DFT results

compound, symmetry, system, functional, remark, result, experimental value
Ti4FeMgO10, "Amm2, No. 38", -, r2SCAN+U, -, net moment 0.00 μB/atom, -
B-Nb2O5, C2/c, electrons, r2SCAN with spin–orbit coupling, -, Seebeck coefficient at 900 K (doping 1e+18 per cm³) -796 μV/K; Seebeck coefficient at 900 K (doping 1e+19 per cm³) -598 μV/K; Seebeck coefficient at 900 K (doping 1e+20 per cm³) -401 μV/K; Seebeck coefficient at 900 K (doping 1e+21 per cm³) -212 μV/K, -
Mo2WS6, "P3m1, No. 156", holes in the valence band, r2SCAN with spin–orbit coupling, "The undoped crystal's own electrons and holes change the coefficient by 10 μV/K or more up to 10¹⁸ per cm³ at 900 K, and the second set's often at heavier doping and lower temperature too. Those values hang on the gap, and on giving electrons and holes the same relaxation time. r2SCAN usually makes a gap too narrow. HSE06 gives these bands a gap of 1.45 eV", Seebeck coefficient at 300 K (doping 1e+18 per cm³) 460 μV/K; Seebeck coefficient at 300 K (doping 1e+19 per cm³) 265 μV/K; Seebeck coefficient at 300 K (doping 1e+20 per cm³) 94 μV/K; Seebeck coefficient at 300 K (doping 1e+21 per cm³) 28 μV/K, -
CdZnGe2As4, I-4, -, HSE06 with spin–orbit coupling, -, undoped carriers of each sign (600 K) 6.8e+15 per cm³; undoped carriers of each sign (900 K) 1.5e+17 per cm³, -
Y3Si5, Fdd2, -, r²SCAN, -, highest phonon energy 51 meV, -
SnTe, "Pnma, No. 62", holes in the valence band, r2SCAN with spin–orbit coupling, "The undoped crystal's own electrons and holes change the coefficient by 10 μV/K or more up to 10¹⁸ per cm³ at 300 K, up to 10¹⁹ at 600 K and up to 10²⁰ at 900 K, and the second set's often at heavier doping and lower temperature too. Those values, of which some even have their sign reversed, hang on the gap, and on giving electrons and holes the same relaxation time. r2SCAN usually makes a gap too narrow. HSE06 gives these bands a gap of 0.37 eV", highest power factor over relaxation time (300 K) 5.2 ×10¹⁰ W/(m K² s); highest power factor over relaxation time (600 K) 14 ×10¹⁰ W/(m K² s); highest power factor over relaxation time (900 K) 22 ×10¹⁰ W/(m K² s), -
BeCd3O4, "Pmn21, No. 31", -, r²SCAN, -, isochoric specific heat at 298 K 0.378 J/(g K), -
La3AgGeTe7, P63, -, r2SCAN+rVV10, -, highest phonon frequency 246 cm-1; highest longitudinal phonon frequency at gamma 246 cm-1; mean phonon frequency 105 cm-1; Debye temperature of the mean phonon frequency 202 K; widest phonon gap 50 cm-1; zero point energy 19.5 meV/atom, -
Zn4B6O12Te, I-43m, -, r²SCAN, -, energy of formation -2.20 eV/atom, -
YVOSe2, C2/m, -, r²SCAN, "may be too low, without LO-TO splitting", highest phonon frequency 506 cm-1, -
TiAs, "P63/mmc, No. 194", -, r²SCAN, -, highest phonon energy 38 meV, -
AlV2C MAX phase, -, -, r²SCAN, -, electron phonon coupling lambda 0.35; three lowest branches share of lambda 18 %; superconducting temperature 0.20 K; superconducting temperature anisotropic 0.21 K; superconducting temperature by McMillan's formula 0.23 K; superconducting temperature by Allen and Dynes formula 0.24 K, -
HfGaSbO6, "P42nm, No. 102", -, r²SCAN, -, refractive indices for light polarised (across c) 2.001; refractive indices for light polarised (along c) 2.113, -
BiTiNbO6, P1, electrons, r2SCAN with spin–orbit coupling, -, Seebeck coefficient at 600 K (doping 1e+18 per cm³) -679 μV/K; Seebeck coefficient at 600 K (doping 1e+19 per cm³) -481 μV/K; Seebeck coefficient at 600 K (doping 1e+20 per cm³) -290 μV/K; Seebeck coefficient at 600 K (doping 1e+21 per cm³) -120 μV/K, -
NiMgO3, "R-3, No. 148", temperature: 300 K, r2SCAN+U, -, lattice thermal conductivity 25 W/(m K); isotopically pure lattice thermal conductivity 26 W/(m K); lattice thermal conductivity in 100 nm grains 14 W/(m K); lattice thermal diffusivity 8.2 mm²/s; isochoric heat capacity 3.08 MJ/(m³ K); heat capacity weighted anharmonic linewidth percent of frequency 0.71, -
cubic perovskite MnRbF3, -, -, r2SCAN+U and HSE06, -, electronic permittivity 2.26; ionic permittivity 5.61; refractive index 1.50; birefringence 0.000; reflectance below the gap 0.041; electronic polarisability 5.40 Å³ per formula unit, "electronic permittivity 2.09 (single crystal, infrared reflectivity at room temperature), refractive index 1.483"
CdAg2SiSe3S, "Cm, No. 8", -, r2SCAN and r2SCAN+rVV10, -, static permittivity 9.9, -
OsNdO4, "Pna21, No. 33", -, r²SCAN, 4f levels left out, spontaneous polarisation 7.1 μC/cm²; switching barrier upper bound 28.0 meV/atom; polar well depth upper bound 28.0 meV/atom; ideal switching field upper bound 79.9 MV/cm; non-polar reference's energy above the crystal 28.0 meV/atom, -
Ag2SiO3, "P212121, No. 19", -, r²SCAN, -, highest phonon frequency 1032 cm-1; highest longitudinal phonon frequency at gamma 1032 cm-1; mean phonon frequency 366 cm-1; Debye temperature of the mean phonon frequency 702 K; widest phonon gap 105 cm-1; zero point energy 68.1 meV/atom, -
VO2(B), C2/m, -, GGA-PBEsol, -, phonon-limited resistivity at 300 K 320.0 μΩ cm, -
InMg2BiO6, "R3, No. 146", -, r²SCAN, -, largest longitudinal e 0.78 C/m²; largest longitudinal d 3.2 pC/N; largest shear d 3.2 pC/N; size of hydrostatic d 3.8 pC/N; largest longitudinal g 25.5 mV m/N; largest thickness coupling k2 2.1 %, -
V2CaO2F8, "C2/m, No. 12", -, r2SCAN+rVV10, -, nearest neighbours (V–O) 1.55 Å; nearest neighbours (V–F) 1.80 Å; nearest neighbours (Ca–F) 2.31 Å, -
anatase TiO2, I41/amd, electrons, PBEsol on HSE06 bands, The power factor isn't converged with the carriers' mesh of wavevectors, conductivity mass at 300 K (a) 0.45 m_e; conductivity mass at 300 K (c) 3.6 m_e, -
YBi(PO4)2, I-4m2, -, r²SCAN, -, largest shear thickness coupling k2 3.5 %; largest clamped film e31f 0.68 C/m²; largest harvesting figure 3.8 GPa, -